Calculated properties

Compound & Symmetry & System & Functional & Remark & Result & expt. \\
\hline
famatinite Cu$_3$SbS$_4$ & - & ε$_{biax}$ = +3% in the (100) plane & DFT-LDA & - & DOS near E$_F$ (about ±0.2 eV) 0.300 states/eV per atom; E$_{strained}$ − E$_{unstrained}$ 9.013 meV per atom; mean biaxial stress (tension positive) 2.511 GPa & - \\
B2 PtMn & - & under 10 GPa pressure & DFT (PBEsol) & - & atomic volume 14 A^3/atom & PtMn (P4/mmm) at ambient pressure: volume 14.66 Å³/atom (diffraction) \\
Cu$_6$ZnBi & Pmm2 & - & DFT (r2SCAN) & - & maximum distance from Cu to its first-shell neighbors 3.245 angstrom & - \\
MnPtSb & F-43m & - & WC & doubtful & DOS near E$_F$ (about ±0.4 eV) 0.273 states/eV per atom & - \\